Rb2AuCl (#63), -2.4% uniaxial strain along [010] by DFT-PBEsol → atomic volume 35.0 Å³ per atom
K2MgZrS4 (#10) by WC → atomic volume 22.5 Å³ per atom
moissanite-6H (SiC), +2.4% biaxial strain in the (0001) plane by DFT-r2SCAN → atomic volume 10.8 Å³ per atom [measured: unstrained SiC (6-layer polytype, P63mc): volume = 10.36 Å³/atom (diffraction)]
CuZnAs (#186), +1.6% biaxial strain in the (11-20) plane by DFT-HSE06 → atomic volume 18.5 Å³ per atom
Ir2PdGa (#123) by DFT (LDA) → atomic volume 13.9 Å³ per atom
Cs2SrMg2S4 (#12) by r2SCAN+D3(BJ)-ATM → atomic volume 29.3 Å³ per atom
Sc4Bi3Te (#65) by DFT (LDA) → atomic volume 25.0 Å³ per atom
Ta4NbW (C2/m) by rev-vdW-DF2 → atomic volume 17.6 Å³ per atom
AgHg2BS4 (Pmn21) by BEEF-vdW → atomic volume 22.0 Å³ per atom
NiAs-type TiS by PET-MAD-S 1.6 (machine-learned potential) → atomic volume 14.9 Å³ per atom [measured: volume = 15.18 Å³/atom (diffraction)]
Lu2PbI2 (#166) by BEEF-vdW → atomic volume 37.1 Å³ per atom
LiPd2Sn (#225) by BEEF-vdW → atomic volume 16.4 Å³ per atom [measured: volume = 15.36 Å³/atom (diffraction)]
MoRu3Si4 (#146) by r2SCAN+SOC → atomic volume 13.3 Å³ per atom
Ga3BP4 (#115), +1.5% biaxial strain in the (001) plane by OFR2 → atomic volume 18.1 Å³ per atom
Cs2Sn2O3 (R-3m) by GAM → atomic volume 28.9 Å³ per atom [measured: Cs2Sn2O3 (Pnma): volume = 26.63 Å³/atom (diffraction)]
LaRuZnB2 (#119) by r2SCAN+rVV10 → atomic volume 15.0 Å³ per atom
InSCl (#156) by optPBE-vdW → atomic volume 29.1 Å³ per atom
Ti4TaCo3 (P4/mmm), -0.8% uniaxial strain along [110] by r2SCAN+rVV10 → atomic volume 13.9 Å³ per atom
NiS2 (P-3m1) by rVV10 → atomic volume 16.2 Å³ per atom [measured: NiS2 (Pa-3): volume = 15.24 Å³/atom (135 K, diffraction)]
LuBiO3 (R-3), at 4 GPa by DFT-r2SCAN → atomic volume 14.3 Å³ per atom
MnAg2 (#129) by DFT-r2SCAN (remark: not the ground state) → atomic volume 16.6 Å³ per atom
PbTe2 (I4/mcm) by DFT-PBEsol → atomic volume 32.1 Å³ per atom
Cu2Al7 (#162) by MS-B86bl → atomic volume 15.2 Å³ per atom
HgCd3STe3 (#156) by DFT-PBEsol → atomic volume 31.8 Å³ per atom